Simulation summary

formula & symmetry & system & theory & result & measured \\
\hline
rutile stannic oxide & - & - & PBEsol & elastic stiffness c44 89.09 GPa; Poisson's ratio (Hill) 0.300; polycrystalline longitudinal sound velocity 6.711 km s⁻¹; S-wave velocity of the polycrystalline material 3.584 km s⁻¹; θ_D from the mean sound velocity 517.6 K & C44 103 GPa (single crystal, ultrasonic pulse superposition), Poisson's ratio 0.29 (single crystal, Voigt-Reuss-Hill average of ultrasonic elastic constants), longitudinal speed of sound 6.91 km/s (polycrystal, ultrasonic), transverse speed of sound 3.75 km/s (polycrystal, ultrasonic), Debye temperature 563 K (rutile) \\
Cu3 In1 & Pm-3m & in the Ag3In lattice & PBEsol & lowest optical phonon frequency at Γ (imaginary shown as negative) -46.67 1/cm & - \\
C3 Ge1 Si3 Sn1 & P3m1 & - & PBEsol & average DOS within approximately ±0.2 eV of the Fermi level 0.157 states/eV per atom & - \\
spinel tin(IV) nitride & Fd-3m & at a pressure of 6 GPa & PBE & volume per atom 13 Å3/atom & - \\